Simulation summary

When Gd₅Si₃B [P6₃/mcm] is calculated with DFT-r2SCAN, the magnetization M is 2.52 μB per atom.
We ran DFT-HSE06 on TbH₃ [Pm3̄n] (remark: 4f levels left out) and found that its calculated energy gap is 0.35 eV.
When RuCrSrBaO₆ [P3m1] is calculated with DFT-r2SCAN, the maximum local magnetic moment is 2.12 Bohr magnetons and the volume magnetization μ_0M is 0.00 T.
We ran DFT-r2SCAN on Ga₅C₄ [P1̄] and found that its V/N is 14.9 A^3/atom.
We ran DFT-r2SCAN on IrRu₂O₅ [Pmn2₁] and found that its ΔE_f is -0.78 eV atom⁻¹.
We ran DFT-r2SCAN on IrFe₃O₆ [Ia3̄] and found that its ρ is 7.20 g/cm³, its energy above the convex hull of competing phases is 88 meV per atom and its cohesive energy E_c is 5.21 eV atom⁻¹.
When MnSi₂B₂O₈ [P3̄c1] is calculated with r2SCAN+U (remark: the magnetic order is undecided), the magnetization M is 0.38 μB per atom.
When Fe₂ScSi₂ [I4/mmm] is calculated with DFT-r2SCAN, the V/N is 14.4 A^3/atom. In the lab, Fe2ScSi2 (Pbcm) shows a volume of 13.44 Å³/atom (diffraction).
We ran DFT-r2SCAN on the Co₂Mn₆Ti₃Zr (0001) surface [P3m1] and found that its surface formation energy is 2.34 J/m^2.
When Ir₂P [Fm3̄m] is calculated with DFT-r2SCAN, the shear modulus μ is 103 GPa and the Young's modulus (Y) is 278 GPa.
We ran DFT-r2SCAN on MgB₂C [Amm2] and found that its magnetization M is 0.00 μB per atom.
We ran DFT-r2SCAN on TiCaSrGeO₆ [Pc] and found that its V/N is 11.1 A^3/atom.